Calculated properties

Q: What does r2SCAN give for the point defect V_Cs⁰ in KCsSiH6 (F-43m) (72-atom host supercell)?
A: The avg. 1NN radial relaxation around the defect (+ outward, − inward) is 0.007 Å and the maximum host-atom displacement is 0.209 Å.

Task: estimate the r2SCAN result for a (10-10)-oriented Zn5Au surface (P-62m) (t_film = 16.5 Å).
Answer: surface energy σ 1.01 J m⁻²

Q: What does LDA give for the (100) surface of Cs2IrCl4Br2 (I4/mmm) (14.8 Å film)?
A: The average DOS within approximately ±0.2 eV of the Fermi level is 0.919 states/eV per atom, the DOS spin polarization near E_F is -59.98 % and the maximum local spin moment is 0.593 μ_B.

Task: estimate the vdW-DF3-opt1 result for a (11-20)-oriented Al2NiSr surface (R3m) (t_film = 10.5 Å) (remark: doubtful).
Answer: average DOS within approximately ±0.2 eV of the Fermi level 0.623 states/eV per atom

Q: What does r2SCAN give for a (001)-oriented CoMnGe surface (Pnma) (t_film = 7.0 Å)?
A: The average DOS within approximately ±0.2 eV of the Fermi level is 0.651 states/eV per atom, the DOS spin polarization near E_F is -24.27 % and the maximum local spin moment is 3.785 μ_B.

Task: estimate the MACE-MPA-0 (machine-learned potential) result for Y3RhAg2Ga3 (P-62m).
Answer: Hill shear modulus 30.80 GPa, isotropic Young's modulus in the Voigt–Reuss–Hill (VRH) scheme 81.57 GPa, elastic tensor component C11 113.8 GPa, elastic tensor component C12 56.12 GPa, elastic tensor component C13 63.64 GPa and elastic tensor component C33 101.1 GPa

Task: estimate the r2SCAN+SOC result for a (110)-oriented Au2Pd2V surface (I4/mmm) (t_film = 5.9 Å).
Answer: workfunction 4.89 eV

Q: What does PET-OMat-S (machine-learned potential) give for Ba3WO6 (P21/c)?
A: The Hill shear modulus is 32.13 GPa, the isotropic Young's modulus in the Voigt–Reuss–Hill (VRH) scheme is 86.47 GPa and the Hill-averaged Poisson ratio is 0.346.

Q: What does HSE06 give for a (10-10)-oriented Ba3Se2Po surface (P-3m1) (t_film = 12.3 Å)?
A: The surface energy σ is 0.77 J m⁻².

Task: estimate the PBEsol result for C40 niobium digermanide.
Answer: formation enthalpy -0.45 eV atom⁻¹
Experimentally, NbGe2 (P6422) has a formation enthalpy of -87.1 kJ/mol (hexagonal, 298 K, derived from disproportionation temperature and thermodynamic data).

Task: estimate the PBEsol result for RbGaBr6 (P1).
Answer: formation enthalpy -1.06 eV atom⁻¹

Task: estimate the rSCAN result for Ti4In2CO (P-3m1).
Answer: average DOS within approximately ±0.4 eV of the Fermi level 0.533 states/eV per atom

Task: estimate the HSEsol result for the (110) surface of Hf3TiPd2 (P4mm) (9.1 Å film).
Answer: average DOS within approximately ±0.2 eV of the Fermi level 0.468 states/eV per atom

Q: What does PET-OMat-S (machine-learned potential) give for the point defect C_i⁰ in NiRh4 (I4/mmm) (rhodium-rich, 25 atoms/cell)?
A: The formation energy E_f is 0.56 eV.

Q: What does rev-vdW-DF2 give for CuRh3Ti2 (P-3m1)?
A: The average DOS within approximately ±0.4 eV of the Fermi level is 0.440 states/eV per atom.

Task: estimate the PBEsol result for Pd substituting for V in L10 VIr (P4/mmm) (1 in 16) (remark: doubtful: the average over energy may be far from the value at the Fermi level itself, and can even change the other way).
Answer: average DOS within approximately ±0.4 eV of the Fermi level 1.036 states/eV per atom

Q: What does MACE-MPA-0 (machine-learned potential) give for the point defect As_P in W3P (C2) (1 out of 8)?
A: The energy of substitution is 1.49 eV.

Task: estimate the r2SCAN+SOC result for BiNbTiZr5 (Amm2).
Answer: calculated electronic band gap 0.00 eV

Q: What does DD-r2SCANH give for the point defect Nb_Re in ReSrO3 (C2/m) (1 out of 6)?
A: The calculated maximum gap around the Fermi energy is 2.693 eV, the calculated highest occupied to lowest unoccupied eigenvalue gap is 2.693 eV, the M_tot per cell is 2 μ_B and the maximum local spin moment is 0.750 μ_B.

Task: estimate the r2SCAN result for the (001) surface of CoSeS (P213) (5.6 Å film).
Answer: EA 4.66 eV

Q: What does HSE06 give for a thin film exposing the (110) face of RuMnNbTi (ca. 9 Å thick, outermost manganese exchanged for rhenium)?
A: The calculated electronic band gap is 0.00 eV.

Task: estimate the r2SCAN+SOC result for a (110)-oriented ZnAg2La3 surface (P4/mmm) (t_film = 10.6 Å).
Answer: surface energy σ 0.84 J m⁻²

Task: estimate the PBEsol result for a neutral Si-on-Pd antisite (site 3 of 3) in Pd3NiSi4 (Pm) (32-atom cell).
Answer: average DOS within approximately ±0.4 eV of the Fermi level 0.310 states/eV per atom

Task: estimate the vdW-DF2 result for AuCu3-type Pb3U (remark: not the ground state).
Answer: average DOS within approximately ±0.4 eV of the Fermi level 2.026 states/eV per atom, DOS spin polarization near E_F 63.69 % and maximum local spin moment 2.389 μ_B
Experiment gives it an ordered moment of 1.7 μB (AuCu3 type, for U, neutron diffraction or Mössbauer).

Task: estimate the evGW0@r2SCAN result for the point defect P_S (site 2 of 3) in diindium trisulfide (Pbam) (1 out of 24).
Answer: calculated maximum gap around the Fermi energy 1.243 eV and calculated highest occupied to lowest unoccupied eigenvalue gap 1.243 eV
When undoped In2S3 (I41/amd) is measured, the band gap is 2.12 eV (powder, optical characterisation).

Q: What does PET-MAD-S 1.6 (machine-learned potential) give for the point defect In_Zn in ZnAg4 (C2/m) (1 out of 7)?
A: The energy of substitution is 0.05 eV.

Q: What does PBEsol give for a (100)-oriented InCoTi2 surface (C2/m) (t_film = 18.5 Å)?
A: The workfunction is 3.02 eV.

Task: estimate the r2SCAN result for the (10-10) surface of Mg2Ir3Sb (P-3m1) (3.8 Å film).
Answer: average nearest-neighbor distance ⟨d_NN⟩ 2.588 Å, separation of the film's two opposite outermost atomic planes 3.076 Å and smallest interatomic separation 2.544 Å

Task: estimate the PBEsol result for a (110)-oriented Au2Nb3 surface (I4/mmm) (t_film = 9.5 Å).
Answer: surface energy σ 1.92 J m⁻²

Q: What does BEEF-vdW give for the point defect V_S⁰ (site 6 of 6) in ZnHg5S6 (P3m1) (36-atom supercell, elemental reference states) (remark: doubtful: it includes the strain energy of another functional's geometry)?
A: The formation energy E_f is 0.46 eV.

Task: estimate the r2SCAN result for the point defect Pd_Ni⁰ (4-fold site) in Ni3PdLa2As4 (P-4m2) (30-atom host supercell).
Answer: avg. 1NN radial relaxation around the defect (+ outward, − inward) 0.124 Å and maximum host-atom displacement 0.129 Å

Q: What does r2SCAN+D3(BJ)-ATM give for a neutral N vacancy (site 3 of 3) in In3Al2N5 (R-3m) (40-atom cell, from the pure elements)?
A: The formation energy E_f is 3.34 eV.